DFT results

AlRh2Sc6(101) surface (space group Immm, no. 71); r2SCAN; vacuum work function 3.56 eV
1T-HfS2 (space group P-3m1); optB86b-vdW; E_exf 22.5 meV Å⁻²
TiS3 (space group P21/m); r2SCAN, averaged at 300 K, over all directions; direction-averaged hole mass 0.82 m_0 [expt.: hole mass 0.95 m_e (along b, nano-ARPES)]
Sn2HgMgP4 (space group I-4, no. 82); r2SCAN; calculated E_g 0.95 eV
Zr5O2N4 (space group C2/m, no. 12), no spin; r2SCAN; volume 12.7 Å³/atom
W12Al7CuO48 (space group P1, no. 1); PBE0; calculated smallest direct band-gap energy E_g,dir 3.26 eV; mass density 5.05 g cm⁻³; signed distance to the hull of all other phases (positive above) 23 meV atom⁻¹
Mn2Hf (space group P6_3/mmc, no. 194); r2SCAN; max. atomic moment 3.19 μB; J_s 0.00 T; abs((N_↑ − N_↓)/(N_↑ + N_↓)) at E_F 0.00 %; E(lowest non-FM order) − E(FM) -199 meV per magnetic atom
RuNiS4 (space group P2_1/c, no. 14); r2SCAN; volume 15.1 Å³/atom
Ni3O5H4 (space group C2/m, no. 12); r2SCAN+U, with faces that a learned potential relaxed and DFT didn't; 5 nm particle formation energy from slabs optimized with a machine learning potential rather than DFT -1.084 eV atom⁻¹
LiSr2Fe2N3 (space group C2/c), (131) surface; r2SCAN; γ_surf 1.18 J m⁻²
Pt8Sc (space group I4/mmm, no. 139), neutral Pt-site vacancy, Pt-rich; r2SCAN; energy of formation 0.96 eV
V7Ga (space group I4/mmm), (001) surface; r2SCAN; γ_surf 2.21 J m⁻²
Cu2GeTeS2 (space group Cc), (110) surface; r2SCAN; γ_surf 0.40 J m⁻²
half-Heusler ScPdSb (space group F-43m), (100) surface; r2SCAN; γ_surf 1.26 J m⁻²
Al2Ta2C(0001) surface (space group P-3m1, no. 164), slab: large; r2SCAN; meta-GGA (r2SCAN) adsorption energy for *F -2.166 eV
Hf5MgN6 (space group C2/m, no. 12), dilute Os impurity; r2SCAN; solution enthalpy ΔH_sol of osmium 3.38 eV; solution enthalpy ΔH_sol of Os at the solid solubility limit 3.38 eV; volume change per Os solute atom -3.4 Å³
Y2BC(20-1) surface (space group C2/m, no. 12); vdW-DF3-opt2; γ_surf 0.84 J m⁻²
Pd2SbTe (space group P-6m2, no. 187); r2SCAN; bulk modulus 109 GPa
SnIrO4 (space group Cmmm); r2SCAN; mass density 9.04 g cm⁻³; signed distance to the hull of all other phases (positive above) 94 meV atom⁻¹; cohesive energy 4.94 eV atom⁻¹; total DOS at the Fermi energy 0.14 per eV per atom
Fe10OF19(001) surface (space group Amm2, no. 38); r2SCAN+U+rVV10; γ_surf 0.81 J m⁻²
WV2O8 (space group Cm, no. 8); r2SCAN; ΔH_f -2.39 eV atom⁻¹
Au2Mg4Ca (space group P4_2/mnm, no. 136); r2SCAN; ΔH_f -0.52 eV atom⁻¹
Ge2Te3 (space group R-3m); r2SCAN+D4; mass density 6.32 g cm⁻³; signed distance to the hull of all other phases (positive above) 53 meV atom⁻¹; total DOS at the Fermi energy 0.54 per eV per atom
wurtzite aluminum nitride(10-10) surface; band alignment in G0W0 (on r2SCAN's bands); ionization energy (G0W0) 7.52 eV; depth of the G0W0 conduction band minimum below the vacuum level at the most stable surface 1.11 eV [expt.: AlN (P63mc): ionisation energy 9.5 eV (air-exposed epitaxial film, unchanged after sputter and anneal, synchrotron ARUPS); AlN (wurtzite, P63mc): electron affinity 1.9 eV (298 K)]